Computed values

Crystal, Space group, System, Functional, Remark, Result, lab value
AgCNS, Pnnm, under biaxial strain of +1.5% in the (001) plane, MACE-MPA-0 (machine-learned potential), -, average volume per atom 22.0 Å³/atom, unstrained AgCNS (Pnnm): volume 20.16 Å³/atom (diffraction)
δ-gallium oxide, -, -, r²SCAN, -, lattice parameter along the a axis 9.264 Å; density 6.264 g/cm3; average nearest-neighbour interatomic distance 1.938 Å; minimum first-shell coordination distance d_min of O 1.932 Å; d_max from O to its first coordination shell 2.046 Å, "Ga2O3 (Ia-3): a = 9.255 Å (film, X-ray diffraction); Ga2O3 (hexagonal): density 6440 kg/m³"
BaMgGa3, I-4m2, -, HSE06, -, compression modulus 45 GPa, -
KAgZn3SO3, Cm, -, PBEsol, doubtful, harmonic average of the effective mass of holes over crystal directions 0.536 mₑ, -